Computed values

DFT-r2SCAN predicts that CaAu6Si2 in P4/mmm has a cell volume per atom of 18.4 Å³/atom.
DFT-r2SCAN gives AlGe₃C₃N in Pm, monoclinic a cell volume per atom of 11.7 Å³/atom.
r²SCAN+rVV10 predicts that SmAsTe in Pnma, orthorhombic has a cell volume per atom of 26.1 Å³/atom. In experiments on it, the volume is 25.89 Å³/atom (293 K, diffraction).
r²SCAN+rVV10 gives Nd₄ZnTe₃ in Cmmm, orthorhombic a cell volume per atom of 30.8 Å³/atom.
DFT-r2SCAN gives Hf₅Cu₃ in P4/mmm, tetragonal a cell volume per atom of 18.1 Å³/atom.
DFT-r2SCAN predicts that TaNb₂C₃ in C2/m, monoclinic has a cell volume per atom of 11.2 Å³/atom.
r²SCAN+U gives Y3VO6 in Ia-3 a cell volume per atom of 13.7 Å³/atom.
rev-vdW-DF2 predicts that Sb2Se in P-3m1 has a cell volume per atom of 29.0 Å³/atom.
DFT-r2SCAN predicts that Ca₄Hf₄O₁₁ in Pm, monoclinic has a cell volume per atom of 13.4 Å³/atom.
r²SCAN+U predicts that MgMnF₅ in P-1, triclinic has a cell volume per atom of 12.4 Å³/atom.
DFT-HSE06 gives GeAsN₃ in P2₁, monoclinic a cell volume per atom of 13.3 Å³/atom.
DFT-r2SCAN gives Er₅P₄S in I4/m, tetragonal a cell volume per atom of 21.6 Å³/atom.
DFT-r2SCAN predicts that LiCo₆Ge₆ in P6/mmm, hexagonal has a cell volume per atom of 12.7 Å³/atom. Measurements on it find a volume of 13.12 Å³/atom (diffraction).
DFT-r2SCAN predicts that HP3-SiS₂ has a cell volume per atom of 22.4 Å³/atom. As measured, it has a volume of 21.34 Å³/atom (diffraction).
DFT-r2SCAN gives BaY₂PdO₅ in P4/mbm, tetragonal a cell volume per atom of 13.9 Å³/atom. In the lab, BaY2PdO5 (P4/mbm) shows a volume of 13.78 Å³/atom (diffraction).
DFT-r2SCAN predicts that WRu₇ in P-6m2, hexagonal has a cell volume per atom of 13.8 Å³/atom.